When La₄As₂N₂Se in C2/m is calculated with r2SCAN+rVV10, the bulk modulus is 46 GPa.

When CoMg₆O₈ in Fm-3m is calculated with r2SCAN+U, the bulk modulus is 154 GPa.

We ran r²SCAN on Sr2PdRhO6 in C2/m and found that its bulk modulus is 162 GPa.

When sodalite-type C4A3 is calculated with r²SCAN, the bulk modulus is 101 GPa.

When RhRuZr₆ in I4/mmm is calculated with r²SCAN, the bulk modulus is 122 GPa.

We ran r²SCAN on In₂FeLa₆ in I4/mmm and found that its bulk modulus is 35 GPa.

We ran r²SCAN on Sr3LaPd4 in P4/mmm and found that its bulk modulus is 49 GPa.

When SrAg4Bi in F-43m is calculated with r²SCAN, the bulk modulus is 66 GPa.

When La9In3C2 in P-3m1 is calculated with r²SCAN, the bulk modulus is 44 GPa.

We ran r²SCAN on MnAsSe in Pmn21 and found that its bulk modulus is 61 GPa.

When W₂Ta₃ in I4/mmm is calculated with r²SCAN, the bulk modulus is 241 GPa. As measured, Ta0.6W0.4 (alloy, Im-3m) has a bulk modulus of 237.9 GPa (298 K, ultrasonic pulse superposition).

We ran r2SCAN+U on NiGeF6 in P-31c and found that its bulk modulus is 60 GPa.

When NbCu₃Te₃Se in R3m is calculated with r2SCAN+rVV10, the bulk modulus is 39 GPa.

We ran r²SCAN on Pd₄Mg in I4/m and found that its bulk modulus is 151 GPa.

We ran r²SCAN on Fe₃Ta₂Ti in P4/mmm and found that its bulk modulus is 180 GPa.

When BaPd2Si2 in Cmcm is calculated with r²SCAN, the bulk modulus is 63 GPa.

We ran r²SCAN on PtPdCaGe₂ in I-4m2 and found that its bulk modulus is 100 GPa.

When IrFeZr in Imma is calculated with r²SCAN, the bulk modulus is 198 GPa.

We ran r²SCAN on AgBiW2O8 in I-4 and found that its bulk modulus is 90 GPa.

We ran r2SCAN+rVV10 on MgCuSn2As4 in I-4 and found that its bulk modulus is 62 GPa.

We ran r2SCAN+rVV10 on C12H12BBrCdN8 in P4/n and found that its bulk modulus is 24 GPa.

We ran r²SCAN on GaRh₅Sc₂B₂ in P4/mbm and found that its bulk modulus is 212 GPa.

We ran r²SCAN on AuPd₂Sr₂ in Immm and found that its bulk modulus is 66 GPa.

We ran r²SCAN on Ga₄V₂Er in I4/mmm and found that its bulk modulus is 104 GPa.

When Sn₂Pd₄Ca₃ in C2/m is calculated with r²SCAN, the bulk modulus is 68 GPa.

We ran r²SCAN on AgNi₂Zr₂ in P4/mbm and found that its bulk modulus is 143 GPa.

We ran r2SCAN+rVV10 on Sr₆As₃P in P2₁/c and found that its bulk modulus is 36 GPa.

We ran r²SCAN on AlWTaTi in P4mm and found that its bulk modulus is 177 GPa.

When PdNiTeO₆ in P4₂nm is calculated with r2SCAN+U, the bulk modulus is 201 GPa.

We ran r2SCAN+rVV10 on AgKCsSb in P2₁/m and found that its bulk modulus is 20 GPa.

We ran r2SCAN+U on manganese trifluoride in P-1 and found that its bulk modulus is 26 GPa.

We ran r²SCAN on ErPtZn in Pnma and found that its bulk modulus is 120 GPa.